Task: estimate the r²SCAN+rVV10 result for Th3P4-type Th₃As₄.
Answer: bulk modulus B_0 105 GPa

Task: estimate the r2SCAN result for a willemite-II Si₃N₄(332) slab.
Answer: surface energy σ 2.99 J/m²
In the lab, Si3N4 (phase not stated) shows a mean surface energy of 1.8 J/m² (clean powder surface).

Task: estimate the r²SCAN+rVV10 result for tetragonal AgAuTe (space group I4₁22).
Answer: net spin moment 0.00 μ_B/atom

Task: estimate the r2SCAN result for hexagonal SrVO₃ (space group P6₃/mmc).
Answer: rigidity modulus 89 GPa and Young's modulus 228 GPa
When SrVO3 (Pm-3m) is measured, the shear modulus is 90 GPa and the Young's modulus is 224 GPa.

Task: estimate the r²SCAN+rVV10 result for monoclinic ZnSbCl₇ (space group C2/m).
Answer: net spin moment 0.00 μ_B/atom

Task: estimate the r2SCAN result for monoclinic Mn₄N₃ (space group C2/m).
Answer: ΔE_f -0.58 eV per atom

Task: estimate the r2SCAN result for hexagonal CrN (space group P-6m2) (NSP calculation).
Answer: rigidity modulus 248 GPa and Young's modulus 613 GPa
As measured, CrN (Fm-3m) has a Young's modulus of 400 GPa (298 K).

Task: estimate the r2SCAN result for Ag2CdSnSe4 (space group P-42m).
Answer: calculated energy gap 0.14 eV

Task: estimate the r2SCAN result for Nb2WO8 (space group Cm).
Answer: volume per atom 14.0 Å³ per atom

Task: estimate the r²SCAN+U result for rhombohedral NiMnO₃ (space group R3c).
Answer: ΔE_f -1.58 eV per atom

Q: What does r2SCAN give for hexagonal Ba₂OsC₂ (space group P6₃/m) (remark: the magnetic order is undecided)?
A: The net spin moment is 0.13 μ_B/atom.

Q: What does r2SCAN give for the (10-11) surface of Na7CaTi8Te16 (space group P-3m1)?
A: The surface energy σ is 0.35 J/m².

Q: What does HSE06 give for B2O2S (space group Cm)?
A: The calculated direct band gap is 5.13 eV.

Q: What does r2SCAN give for monoclinic NaLaRu₃OsAs₄ (space group P2)?
A: The density is 8.43 g/cc, the decomposition energy (negative if stable) is 84 meV per atom, the cohesion energy is 4.92 eV per atom and the density of states at the Fermi energy is 0.37 per eV per atom.

Q: What does r2SCAN give for hexagonal Pt₉Si (space group P-62m)?
A: The net spin moment is 0.00 μ_B/atom.

Q: What does r²SCAN+rVV10 give for MgCr2ZrTe5 (space group P3m1)?
A: The volume per atom is 26.5 Å³ per atom.

Q: What does HSE06 give for Cu2Mg5V2O12 (space group C2/m)?
A: The volume per atom is 10.3 Å³ per atom.

Task: estimate the r2SCAN result for Y2Co3Ru (space group R-3m).
Answer: density 7.76 g/cc, decomposition energy (negative if stable) 22 meV per atom, cohesion energy 4.96 eV per atom and density of states at the Fermi energy 0.51 per eV per atom

Q: What does r²SCAN+U give for orthorhombic Co₂V₂O₇ (space group Fdd2)?
A: The rigidity modulus is 28 GPa and the Young's modulus is 75 GPa.

Task: estimate the r2SCAN result for the (010) surface of CaSmAlTiO6 (space group Pc) (remark: 4f levels left out).
Answer: ionization potential 6.48 eV

Q: What does r2SCAN give for an orthorhombic MnCoB(111) slab (space group Fmmm)?
A: The surface energy σ is 2.27 J/m².

Task: estimate the r2SCAN result for monoclinic SrSc₂TiS₆ (space group C2/m).
Answer: ΔE_f -2.06 eV per atom

Task: estimate the r2SCAN result for orthorhombic SrSn₂O₅ (space group Cmmm).
Answer: density 6.34 g/cc, decomposition energy (negative if stable) 133 meV per atom and cohesion energy 4.93 eV per atom

Task: estimate the r²SCANh result for trigonal B₂O₃ (space group P3₂).
Answer: ΔE_f -2.54 eV per atom
When B2O3 (amorphous, vitreous) is measured, the formation enthalpy is -1252.2 kJ/mol (298 K).

Task: estimate the r2SCAN result for trigonal In₇Si₂ (space group P-3m1).
Answer: ΔE_f 0.01 eV per atom

Q: What does G₀W₀@HSE06 with spin-orbit coupling give for trigonal BaPbSn (space group P-3m1) (start: HSE06)?
A: The G0W0 class margin is 0.65 eV.

Q: What does r²SCAN+rVV10 give for hexagonal La₂SnO₅ (space group P6₃/mmc)?
A: The net spin moment is 0.00 μ_B/atom.

Task: estimate the r2SCAN result for trigonal Na₃Li₂Fe₃Zr₂Ti₂O₁₅ (space group P321).
Answer: net spin moment 0.00 μ_B/atom

Q: What does r²SCAN+rVV10 give for monoclinic PtSn₃O₅ (space group C2/c)?
A: The volume per atom is 13.1 Å³ per atom.

Q: What does r2SCAN give for a monoclinic Mn₂Fe₅GaN₈(011) slab (space group Cm)?
A: The surface energy σ is 1.39 J/m².

Task: estimate the r2SCAN result for rhombohedral double perovskite Sr₂CrOsO₆.
Answer: largest local moment 2.21 μB, net magnetization 0.00 T and lowest energy among non-FM spin configurations, referenced to FM -270 meV per magnetic atom
Experiment gives it an ordered moment of 2.03 μB (for Cr, 2 K, neutron powder diffraction) and a saturation moment per atom of 0.022 μB (polycrystal, 4.5 K, vibrating-sample magnetometry up to 35 T).

Task: estimate the r2SCAN result for MgNi2Pd9Te2 (space group C2/m).
Answer: ΔE_f -0.26 eV per atom